Calculated properties

formula & space group & functional & remark & result & observed \\
\hline
Sn2Co2Si & No. 164 & HSE & - & density of states within about 0.2 eV of the Fermi level 0.463 states/eV per atom; elastic constant C11 216.1 GPa; elastic constant C12 95.40 GPa; elastic constant C13 53.88 GPa; elastic constant C33 76.02 GPa; elastic constant C44 -26.03 GPa & - \\
BiCdS2Br & No. 12 & LDA & - & volume 23.9 Å³/atom & volume 24.94 Å³/atom (293 K, diffraction) \\
FeLa2Ba & No. 160 & r²SCAN & - & lowest optical phonon at the zone centre (negative if imaginary) -99.48 cm⁻¹ & - \\
CuYOS & No. 166 & r²SCAN & - & mean electron effective mass 0.98 m_e & - \\
CuV2S4 & No. 44 & GGA-PBEsol & - & lowest optical phonon at the zone centre (negative if imaginary) 68.99 cm⁻¹ & - \\
AlCa3N & No. 221 & LDA & without LO-TO splitting & highest zone-center phonon frequency 298 cm-1 & - \\
SnHgAg2S2Se2 & No. 42 & GGA-PBEsol & without LO-TO splitting & highest zone-center phonon frequency 305 cm-1 & - \\
ScYNa2Se4 & No. 10 & r²SCAN & - & formation energy -1.92 eV/atom & - \\
ZrVCN & No. 129 & BEEF-vdW & - & volume 10.9 Å³/atom & - \\
Al5PtRu4 & No. 123 & MACE-MPA-0 (machine-learned potential) & - & elastic constant C44 107.1 GPa; Poisson's ratio (Hill average) 0.267; longitudinal speed of sound in a polycrystal 6.264 km/s; transverse speed of sound in a polycrystal 3.534 km/s; elastic Debye temperature 488.8 K & - \\
CaCu2Cl4 & No. 111 & PET-OMAD-S (machine-learned potential) & without LO-TO splitting & highest zone-center phonon frequency 271 cm-1 & - \\
Zr4V4Al3Ga & Amm2 & HSE12+SOC & - & volume 17.3 Å³/atom & - \\